Simulation summary

[PET-OMAD-S (machine-learned potential)] Cu2ZrP2 (space group P-3m1, no. 164), +2.4% strain along the [0001] axis, no transverse cell relaxation: energy relative to the unstrained cell = 5.357 meV/atom, uniaxial stress, positive in tension = 4.698 GPa
[r2SCAN] ordered Ta0.5Nb0.5N (space group C2/m, no. 12): shortest distance from Ta to its first shell of neighbours = 2.067 Å, longest distance from Ta to its first shell of neighbours = 2.252 Å
[PBE] InAlO3 (space group Pm-3m, no. 221), in the unit cell of YAlO3: density of states within about 0.2 eV of the Fermi level = 0.227 states/eV per atom
[PBEsol+D3(BJ)] Ga5AlN6 (space group Cm) (remark: doubtful: it includes the strain energy of another functional's geometry): formation energy = -0.74 eV/atom
[PET-OMat-S (machine-learned potential)] Fe2Pt3Mn3 (space group P-4m2) (remark: not the ground state; without LO-TO splitting): highest zone-center phonon frequency = 227 cm-1
[PET-OMat-S (machine-learned potential)] Be3HgS2Se2 (space group R3m, no. 160): lowest optical phonon at the zone centre (negative if imaginary) = 27.11 cm⁻¹
[PET-MAD-S 1.6+D3(BJ) (machine-learned potential)] ordered In0.25Ga0.75Se0.75S0.25 (space group P3m1, no. 156), +4.5% strain along the [1-100] axis, no transverse cell relaxation (remark: without LO-TO splitting): highest zone-center phonon frequency = 299 cm-1
[rVV10] HfGeTi2O8 (space group Pmm2, no. 25): calculated band gap = 1.86 eV
[PBEsol] ScInNb2S4Se4, two-dimensional structure: work function = 5.62 eV
[PBE] Li2VSe2 (space group P-4m2, no. 115): calculated band gap = 0.00 eV
[PBE] Ca2WN2 (space group C2/m, no. 12), -1.5% (100) biaxial strain: volume = 16.4 Å³/atom
[PBE] rock-salt SrO: volume = 17.5 Å³/atom; vs experimental value: volume 17.18 Å³/atom (diffraction)
[PBE] YMoSe3 (space group P3m1, no. 156), +1.2% (0001) biaxial strain: density of states within about 0.2 eV of the Fermi level = 0.555 states/eV per atom, spin polarisation near the Fermi level = -8.21 %, largest spin moment on one atom = 1.051 μB
[LDA] Fe3SSe2 (space group P4/nmm, no. 129), +1.6% biaxial (001) strain at constant perpendicular cell length: density of states within about 0.4 eV of the Fermi level = 0.702 states/eV per atom, largest spin moment on one atom = 0.000 μB
[PBE] ordered In0.5Al0.5As0.25Sb0.75 (space group Pmm2, no. 25), in the unit cell of In2Al2PSb3: calculated band gap = 0.23 eV
[PBEsol] Ca2ScAsO6 (space group I4/m): formation energy = -2.74 eV/atom
[revTPSS] SrPbTi2O6 (space group P4/mmm), +1.5% biaxial strain in the (001) plane, other dimensions held (remark: doubtful): hole mass (harmonic mean over directions) = 1.494 m_e
[PBE] stannite Cu2ZnSnS4, +1.6% (100) biaxial strain: volume = 20.7 Å³/atom; vs experimental value: unstrained Cu2ZnSnS4 (I-4): volume 20.02 Å³/atom (293 K, diffraction)
[PBEsol] Sc2O2Se (space group I4/mmm, no. 139), under 5 GPa pressure: hole mass (harmonic mean over directions) = 0.458 m_e
[r2SCAN] LaYAl2O6 (space group Imm2): lattice constant a = 5.300 Å, lattice constant b = 7.486 Å, lattice constant c = 5.321 Å, density = 5.942 g/cm³, mean distance to the nearest neighbour = 1.984 Å
[PBEsol] Pb3S2Se (space group P-3m1, no. 164), under uniaxial strain of -0.75% in the [11-20] direction (remark: doubtful: the gap is so narrow that the bands may be crossed or inverted): calculated band gap = 0.10 eV
[PBEsol] orthorhombic tridymite (SiO2) (space group C222_1, no. 20) (remark: without LO-TO splitting): highest zone-center phonon frequency = 1239 cm-1; vs experimental value: SiO2 (P42/mnm): highest zone-centre phonon 966.2 cm⁻¹ (Raman)
[PBE] SnBi (space group Cmce, no. 64), under uniaxial strain of -1.5% in the [010] direction: density of states within about 0.2 eV of the Fermi level = 0.547 states/eV per atom, energy relative to the unstrained cell = 1.334 meV/atom, uniaxial stress, positive in tension = -0.944 GPa
[PBE] ordered Mg0.75Zn0.25F2 (space group Imm2, no. 44): calculated band gap = 5.50 eV